Benchmark for C2H18CoN2O12S2 (P-1)

Volume
- calculated, r2SCAN+U+rVV10: 8.28 Å³/atom
- lab: 8.62 Å³/atom (293 K, diffraction)